Compound; Symmetry; Functional; Result; lab value
Co2Ga3; P-3m1; r2SCAN; ΔEf -0.2 eV per atom; -
RbLa2SbO2; P-3m1; HSE06; atomic volume 24 Å³ per atom; -
Sr3As11P3; P21; r2SCAN+rVV10; calculated energy gap 1.4 eV; -
InBr; Fm-3m; HSE06; calculated energy gap 1.6 eV; InBr (Cmcm): band gap 2.13 eV (an indirect exciton gap, at 2 K, by wavelength-modulated absorption, on a single crystal)